Bi2Hg3S2Cl8 [C2/m]; r²SCAN+rVV10; volume per atom: 26 Å^3/atom [lab value: volume 26.40 Å³/atom (293 K, diffraction)]
Co2FeGa [P4/mmm]; r²SCAN; volume per atom: 11 Å^3/atom [lab value: Co2FeGa (Fm-3m): volume 11.80 Å³/atom (diffraction)]
BaCo3(P2O7)2 [P21/c]; r²SCAN+U; volume per atom: 12 Å^3/atom [lab value: volume 11.99 Å³/atom (293 K, diffraction)]
Li5GaS4 [P21/m]; r²SCAN; volume per atom: 17 Å^3/atom